When K2Li8TaNbO10 in P1, No. 1 (ε_biax = +0.8% in the (010) plane) is calculated with LDA, the lattice parameter a is 5.742 angstrom, the lattice parameter b is 5.794 angstrom, the c is 8.075 angstrom, the crystal density is 4.115 g cm⁻³, the ⟨dNN⟩ is 1.958 angstrom and the minimum first-shell coordination distance d_min of Ta is 1.876 angstrom.

When ScBN2 in P-6m2, No. 187 is calculated with LDA, the DOS near EF (about ±0.4 eV) is 0.281 states/eV per atom.

We ran PBE on BaRbFe4As4 in Cmmm, No. 65 (alternating spin-up and spin-down (001) planes) and found that its N(EF) is 0.544 states/eV per atom, its maximum local spin moment is 1.520 Bohr magnetons and its energy difference E − E(FM start) is -53.35 meV per Fe atom.

We ran PET-OMAD-S+D3(BJ) (machine-learned potential) on InScBN3 in Cm and found that its volume is 11 Å³ per atom.

We ran PBE on AgAl3 in Pm-3m, No. 221 and found that its volume is 17 Å³ per atom.

When Ti6SeS5 in P-6m2, No. 187 (ε_biax = -1.5% in the (0001) plane) is calculated with PBEsol, the calculated band gap is 0.0 eV.

We ran PBE0 on alpha-Bi2Se3 (ε_biax = +3% in the (0001) plane) and found that its calculated minimum direct band gap is 0.904 eV. When unstrained Bi2Se3 (R-3m) is measured, the band gap is 0.3 eV (298 K).

We ran PBE on Cr3Si-type Mo3Si (ε_biax = -3% in the (110) plane) and found that its volume is 14 Å³ per atom. In the lab, unstrained Mo3Si (Pm-3n) shows a volume of 14.61 Å³/atom (diffraction).

When rhombohedral BaTiO3 is calculated with CHGNet 0.3.0 (machine-learned potential), the ΔE relative to Amm2 is 1.50 meV atom⁻¹.

We ran PBE on VMoC2 in P4/mmm, No. 123 and found that its enthalpy of formation is -0.2 eV/atom.

We ran PBE on WTaAl6 in C2/m, No. 12 and found that its crystal density is 7.016 g cm⁻³, its ⟨dNN⟩ is 2.707 angstrom, its lattice parameter a is 9.252 angstrom, its lattice parameter b is 3.886 angstrom, its c is 7.606 angstrom and its lattice parameter β (conventional cell) is 114.3 deg.

We ran LDA on CoAg3Cu2Sn6 in P-3m1, No. 164 and found that its DOS near EF (about ±0.4 eV) is 0.462 states/eV per atom.

We ran rev-vdW-DF2 on Mn2P2S3Se3 in R3, No. 146 (ε_biax = -0.5% in the (0001) plane) and found that its maximum local spin moment is 4.133 Bohr magnetons, its energy relative to the unstrained structure is 0.473 meV atom⁻¹ and its avg. in-plane stress (+ = tension) is -0.630 GPa. Experiment gives unstrained MnPS1.5Se1.5 (alloy, layered rhombohedral, MnPSe3 type, R-3) an ordered moment of 4.37 μB (for Mn, 15 K, neutron magnetic PDF).

We ran PBE on Nb2O5 in Pmmn, No. 59 and found that its ΔE relative to I4/mmm is -101.8 meV atom⁻¹.

We ran PBEsol on InScN2 in P3m1, No. 156 (keeping the InAlN2 lattice) and found that its C33 is 286.9 GPa and its C44 is 17.86 GPa.

We ran r2SCAN on YPtAl in P-62m, No. 189 and found that its crystal density is 8.764 g cm⁻³, its ⟨dNN⟩ is 2.763 angstrom, its lattice parameter a is 7.037 angstrom, its c is 4.122 angstrom and its average distance from the Al site to its 4 nearest neighbors is 2.700 angstrom.

When FePtNi2 in C2/m, No. 12 is calculated with EAM (force field) (remark: without LO-TO splitting), the top zone-centre optical mode is 290 cm-1.

We ran r2SCAN on SrIn2Si2 in I4/mmm, No. 139 and found that its volume is 24 Å³ per atom.

We ran PBE+D3(BJ) on TiS2 in P-3m1 (-3% biaxial strain in the (0001) plane) (remark: without LO-TO splitting) and found that its top zone-centre optical mode is 406 cm-1.

We ran r2SCAN+D3(BJ) on Mo4S5Se3 in P3m1 (+1% biaxial strain in the (0001) plane) and found that its volume is 19 Å³ per atom.

When VTaCSi in R3m, No. 160 (uniaxial [0001] strain of -1%) is calculated with PET-MAD-S 1.6 (machine-learned potential), the volume is 13 Å³ per atom.

We ran PBE on Ti3TlN in Pm-3m and found that its polycrystalline longitudinal sound velocity is 5.004 km s⁻¹, its isotropic aggregate VS is 2.141 km s⁻¹ and its ΘD (elastic) is 292.4 K.

We ran MS2 on YSc2Al2N5 in R3m, No. 160 (under an applied pressure of 6 GPa) and found that its calculated band gap is 0.6 eV.

When In2GaP2Sb in P3m1, No. 156 is calculated with PBE+D3(BJ), the volume is 27 Å³ per atom.

When rock salt CsCl in Fm-3m, No. 225 (+2% [110] uniaxial strain, lateral dimensions fixed) is calculated with PBEsol (remark: without LO-TO splitting), the top zone-centre optical mode is 99 cm-1. In experiments on CsCl (Pm-3m), the highest zone-centre phonon is 101 cm⁻¹ (film, far-infrared transmission).

When HfSiO4 in P-421m, No. 113 (under an applied pressure of 10 GPa) is calculated with HSE06, the calculated band gap is 4.9 eV. Experimentally, HfSiO4 (amorphous) at ambient pressure has a band gap of 6.0 eV.

When GeSi5N8 in Pm, No. 6 is calculated with PBEsol, the lowest zone-centre optic mode frequency (negative when imaginary) is 150.6 cm-1, the mean clamped-ion dielectric constant is 4.442 and the directionally averaged long-wavelength refractive index is 2.108.

When GeSi3O8 in C2, No. 5 (ε_biax = +0.8% in the (001) plane) is calculated with rigid-ion Morse (force field), the energy relative to the unstrained structure is 0.218 meV atom⁻¹ and the avg. in-plane stress (+ = tension) is 0.281 GPa.

When KLuSeTe in Pmm2, No. 25 is calculated with HSE06@PBE, the calculated minimum direct band gap is 2.510 eV.

When MgZnGa4O8 in F-43m, No. 216 is calculated with SevenNet-l3i5 (machine-learned potential), the lowest zone-centre optic mode frequency (negative when imaginary) is 118.7 cm-1.

When MoRu3 in P-6m2, No. 187 (uniaxial [11-20] strain of +3%) is calculated with PET-OMat-S (machine-learned potential), the energy relative to the unstrained structure is 11.50 meV atom⁻¹ and the uniaxial stress σ (positive in tension) is 8.394 GPa.

When InGaSc2N4 in Pm, No. 6 is calculated with LDA (remark: doubtful), the reciprocal of the direction-averaged inverse hole effective mass is 1.662 m_0.